With GGA-PBE, we obtain for Cu₂CsBr₃ [Cmcm] an E_form of -0.80 eV atom⁻¹. With r2SCAN+U, we obtain for CrNiKF₆ [P4mm] an E_form of -2.78 eV atom⁻¹. Calculations on BeCa₂F₆ [C2/c] with GGA-PBE yield an E_form of -3.68 eV atom⁻¹. Calculations on BeLiRbF₄ [Pna2₁] with r²SCAN yield an E_form of -3.33 eV atom⁻¹. With GGA-PBE, we obtain for PtLaSb [P4/nmm] an E_form of -0.97 eV atom⁻¹. Measurements on WO3 (P21/c) find a formation enthalpy of -842.9 kJ/mol. With r²SCAN, we obtain for α-WO₃ [P4/nmm] an E_form of -2.28 eV atom⁻¹. Calculations on Sn₂ZnGd [P4/nmm] with r²SCAN yield an E_form of -0.47 eV atom⁻¹. Calculations on Mn2(CO3)(SO3) [R3] with r2SCAN+U yield an E_form of -1.72 eV atom⁻¹. With r2SCAN+U, we obtain for Mn₃Mg₂O₈ [R-3m] an E_form of -2.27 eV atom⁻¹. Calculations on K3AgTe5 [P2/m] with r2SCAN+rVV10 yield an E_form of -0.64 eV atom⁻¹. Calculations on FeRb₃O₃ [P2₁/m] with r²SCAN yield an E_form of -1.51 eV atom⁻¹. With r²SCAN, we obtain for ScMnCu [P4122] an E_form of -0.22 eV atom⁻¹.